At the HSE level, YIn4P5 (I-4m2) shows a volume of 26.8 Å³ per atom.
At the HSE level, LaPdIn2Si (Imm2) shows a lowest optical phonon at the zone centre (negative if imaginary) of 38.87 cm⁻¹.
At the r²SCAN level, ScInO3 (R-3) shows a volume of 12.2 Å³ per atom.
At the r2SCAN0 level, Ba4PIBr4 (Cm) (remark: doubtful: it includes the strain energy of another functional's geometry) shows an energy of mixing from Ba4PI5 and Ba4PBr5 in the C2/m structure of 5.310 meV/atom.
At the HSE level, BaSnN2 (P4/nmm) (constrained to the BaTiN2 lattice) (remark: without LO-TO splitting) shows a highest zone-center phonon of 728 cm⁻¹.
According to HSE06+BSE, MgSeO4 (I-4) has a binding energy of the lowest direct exciton of 3.024 eV, an energy of the lowest bright exciton of 4.590 eV and a refractive index at 589 nm with excitons of 1.539.
According to MACE-MPA-0 (machine-learned potential), EuCu2Sn2 (C2/m) has a lowest optical phonon at the zone centre (negative if imaginary) of 66.03 cm⁻¹.
According to DD-RSH-CAM, Li2TiF6 (P-31m) has a calculated smallest direct gap of 11.10 eV.
According to HSE, Pb3CGe2 (I-4m2) has a lowest optical phonon at the zone centre (negative if imaginary) of 30.12 cm⁻¹.
According to GGA-PBEsol, ordered AgCl0.75Br0.25 (Pm-3m) has a highest zone-centre vibration of the computed cell of 172.8 cm⁻¹.
According to SevenNet-l3i5 (machine-learned potential), Lu6CoO12 (R-3) has a volume of 12.6 Å³ per atom.
At the PET-OMat-S (machine-learned potential) level, BaPdSi3 (Fmm2) shows a volume of 20.2 Å³ per atom.
At the PET-OMat-S (machine-learned potential) level, Cu2ZnSnSeTe3 (Cm) ((001) biaxial strain, ε∥ = +3%, ε⊥ = 0) (remark: without LO-TO splitting) shows a highest zone-center phonon of 176 cm⁻¹.
At the GGA-PBEsol level, MgYNS (P4/mmm) (remark: without LO-TO splitting) shows a highest zone-center phonon of 383 cm⁻¹.
According to GGA-PBEsol, PbTiTeO6 (P312) has a static dielectric constant of 27.5.
According to r2SCAN-L, Bi4O7 (P-1) has a volume of 15.7 Å³ per atom. Experimentally, it has a volume of 15.47 Å³/atom (diffraction).